Computed values

1. orthorhombic ordered Ga0.6Al0.4P in Cmc2_1, orthorhombic: HSE calculated lowest direct bandgap 2.57 eV
2. orthorhombic PaNdN2Se in Pnnm, orthorhombic: r²SCAN formation energy from the elements -2.0 eV/atom
3. solid solution of 30 mol% GaAs in GaP, Be-doped at a level of 10^18 cm⁻³, grown under hydrogen (10^−1 bar, 650 °C, anion share 0.57) and thermally annealed at 550 °C: HSE (33% exact exchange) defect energies in mass action log₁₀(p/cm⁻³) 17.92, log10 concentration at the solubility limit (at./cm³) 18.62, supersaturation Δμ -0.230 eV
4. (101)-oriented tetragonal Bi2O2Se surface in I4/mmm, tetragonal: r2SCAN+rVV10 ionization energy 4.7 eV [measured: Bi2O2Se (I4/mmm): ionisation energy 5.1 eV (n-type, valence band level)]
5. GaIn3Sb4 under −1.4% strain: GGA-PBEsol mixing energy relative to the binary end members 10.3 meV atom⁻¹
6. Li2AuSn in F-43m: r²SCAN V/N 17 A^3/atom [measured: volume 16.68 Å³/atom (diffraction)]
7. ZrCu4Al8 in I4/mmm, interstitial H: r²SCAN binding energy for single-H insertion -0.77 eV, relaxation volume of one H interstitial 2.9 Å^3, change in the cell's net magnetic moment due to a single hydrogen interstitial 0.00 μB
8. (101)-oriented tetragonal Cu2CaSi2 surface in I4/mmm, tetragonal: r²SCAN workfunction 2.7 eV
9. (110)-oriented cubic AlZrOs2 surface in Fm-3m, cubic: r²SCAN surface energy γ 2.4 J/m²
10. zinc-blende BeS in F-43m, cubic: r²SCAN magnetic moment 0.0 μ_B/atom
11. (011)-oriented orthorhombic CdPd2Sr2 surface in Immm, orthorhombic: r²SCAN surface energy γ 0.7 J/m²
12. (0001)-oriented rhombohedral Ga3Mg4B6 surface in R-3m, rhombohedral: r²SCAN surface energy γ 0.8 J/m²